Simulation summary

ScHf$_{2}$TaO$_{8}$ [I-4, #82]; MACE-MPA-0 (machine-learned potential); C11: 372.8 GPa; C12: 132.0 GPa; C13: 76.50 GPa; C33: 286.5 GPa; C44: 7.86 GPa
Pd2BiAs [P-6m2]; vdW-DF-cx; total DOS at the Fermi energy: 0.432 states/eV per atom; average Fermi velocity: 8.185 10⁵ m/s
rutile tin(IV) oxide, biaxially strained by +1% in the (001) plane; SevenNet-l3i5 (machine-learned potential); volume: 13 Å³ per atom; vs observed: unstrained SnO2 (P42/mnm): volume = 11.91 Å³/atom (diffraction)
B2 AuZn [Pm-3m]; PET-MAD-S 1.6 (machine-learned potential); volume: 16 Å³ per atom; vs observed: volume = 15.48 Å³/atom (diffraction)
LaSnPd$_{2}$ [P4/mmm, #123]; PET-MAD-S 1.6 (machine-learned potential); formation enthalpy: -0.7 eV/atom
alpha-quartz germanium(IV) oxide [P3$_{2}$21, #154]; PET-MAD-S 1.6 (machine-learned potential); volume: 14 Å³ per atom; vs observed: volume = 13.54 Å³/atom (298 K, diffraction)
ordered In$_{0.25}$Ga$_{0.75}$N [P3m1, #156], ε_[0001] = -1%, uniaxial; mBJ; calculated direct band gap: 1.874 eV; vs observed: In0.25Ga0.75N (alloy, wurtzite, P63mc): band gap = 2.71 eV (film, spectroscopic ellipsometry)
ordered MoS$_{0.5}$Se$_{1.5}$, 2D sheet; vdW-DF-cx (remark: doubtful); electron affinity (EA): 3.8 eV
Ba$_{2}$HgB$_{2}$O$_{6}$ [R-3m, #166], at a pressure of 7.5 GPa; mBJ (remark: doubtful); hole effective mass m$_{h}$* harmonically averaged over directions: 1.473 m₀
Mo3ReS8 [Imm2, No. 44]; r2SCAN+D3(BJ); cell length a: 3.163 Å; b: 24.56 Å; lattice parameter c: 5.503 Å; density: 5.674 g/cc; average nearest-neighbor distance ⟨d$_{NN}$⟩: 2.390 Å; shortest center-to-vertex distance in the Mo coordination polyhedron: 2.394 Å
HfCoSi [F-43m, #216], at a pressure of 16 GPa; GGA-PBE; volume: 15 Å³ per atom
NiAg [R-3m], +3% biaxial strain in the (11-20) plane; EAM (force field); strain energy: 15.51 meV atom⁻¹; half-trace of the in-plane stress tensor (compression negative): 5.657 GPa
YSc$_{2}$InN$_{4}$ [I4/mmm, #139]; DFT-LDA; calculated bandgap energy: 0.5 eV
Cs$_{2}$SnBr$_{6}$ (cesium hexabromostannate(IV)) [Fm-3m, #225], using the Cs$_{2}$SnI$_{6}$ cell parameters; PET-MAD-S 1.6 (machine-learned potential); bulk modulus K: 3 GPa
ordered CdSe$_{0.5}$Te$_{0.5}$ [P3m1, #156], biaxially strained by +2.4% in the (0001) plane; GGA-PBE; cell length a: 4.641 Å; lattice parameter c: 7.282 Å; density: 5.275 g/cc; average nearest-neighbor distance ⟨d$_{NN}$⟩: 2.755 Å; shortest center-to-vertex distance in the Te coordination polyhedron: 2.854 Å; maximum first-shell Te–neighbour separation r$_{max}$: 2.875 Å
TaW [Cmmm]; GGA-PBE; maximum first-shell Ta–neighbour separation r$_{max}$: 2.819 Å
ordered CuIn$_{0.5}$Al$_{0.5}$O$_{2}$ [P-3m1, #164], biaxially strained by -0.8% in the (0001) plane; GGA-PBE (remark: doubtful); hole effective mass m$_{h}$* harmonically averaged over directions: 3.336 m₀
CsSr$_{2}$AsI$_{2}$ [P-6m2, #187]; PET-OMAD-S (machine-learned potential) (remark: without LO-TO splitting); ω$_{max}$(Γ): 176 1/cm
antifluorite dimagnesium silicide; HSEsol; calculated bandgap energy: 0.5 eV; vs observed: band gap = 0.77 eV (cubic)
Ta$_{2}$Cl [C2/m, #12]; GGA-PBEsol; density of states within about 0.2 eV of the Fermi energy: 0.624 states/eV per atom; average Fermi velocity: 4.351 10⁵ m/s
TaPtS$_{4}$ [P2/m, #10], at a pressure of 1 GPa; PBE+D3(BJ); maximum first-shell Ta–neighbour separation r$_{max}$: 2.476 Å; ΔV/V: -2.387 %
σ-Ni2P2O7 [P21/c], +2% biaxial strain in the (001) plane, other dimensions held; PET-OMat-S (machine-learned potential) (remark: not the ground state); strain energy: 7.033 meV atom⁻¹; half-trace of the in-plane stress tensor (compression negative): 4.958 GPa
MgY$_{4}$ScFe$_{2}$ [R-3m, #166]; GGA-PBE; magnetic moment per atom: 0.3 μB per atom
CrCS [Pmn21], +1.6% biaxial strain in the (001) plane; DFT-LDA; density of states within about 0.2 eV of the Fermi energy: 0.655 states/eV per atom; strain energy: 4.854 meV atom⁻¹; half-trace of the in-plane stress tensor (compression negative): 4.396 GPa
ordered Ta$_{0.5}$Nb$_{0.5}$SbO$_{5}$ [Pm, #6]; r²SCAN (remark: doubtful: the result may have an error that comes from the set-up or the analysis); average distance from the Sb site to its first coordination shell: 1.958 Å
HfW2S3Se3, sheet, +0.5% biaxial strain in its plane; GGA-PBEsol; average nearest-neighbor distance ⟨d$_{NN}$⟩: 2.461 Å; thickness between the outermost atoms: 3.493 Å; shortest center-to-vertex distance in the W coordination polyhedron: 2.360 Å; maximum first-shell W–neighbour separation r$_{max}$: 2.586 Å
YScTa$_{2}$O$_{8}$ [P2, #3], +1.6% [010] uniaxial strain, lateral dimensions fixed; GGA-PBE (remark: doubtful); hole effective mass m$_{h}$* harmonically averaged over directions: 2.897 m₀
PtNiGe$_{2}$ [Pmc2$_{1}$, #26], ε_[010] = -1.2%, uniaxial; PBE+SOC; density of states within about 0.2 eV of the Fermi energy: 0.271 states/eV per atom
ReO3-type aluminium trifluoride, biaxially strained by -1% in the (001) plane; r2SCAN+D3(BJ); electron band mass: 0.57 m₀
ordered In$_{0.25}$Al$_{0.75}$P [Pm, #6], at a pressure of 0.5 GPa; GGA-PBEsol (remark: doubtful); electron band mass: 0.31 m₀
ordered MgSn$_{0.5}$Si$_{0.5}$O$_{3}$ [R3, #146]; GGA-PBE; Voigt–Reuss–Hill shear modulus: 90.34 GPa; E$_{Hill}$: 227.4 GPa; C11: 332.9 GPa; C12: 127.3 GPa; C13: 66.85 GPa
HfTi3Si4 [Pmmm], -2.25% uniaxial strain along [001]; GGA-PBEsol; maximum first-shell Si–neighbour separation r$_{max}$: 2.890 Å; average Poisson strain: 0.915 %